Benchmark for BiNiO(AsO4) (P-1)

Volume
- lab: 12.98 Å³/atom (diffraction)
- calculated, hybrid DFT (HSE06): 13.19 Å³/atom
- calculated, DFT-PBE: 13.59 Å³/atom
- calculated, r²SCAN+U: 13.07 Å³/atom
- calculated, PBE+U: 13.65 Å³/atom
- calculated, DFT (r2SCAN): 13.01 Å³/atom
- calculated, r²SCAN+U+rVV10: 12.81 Å³/atom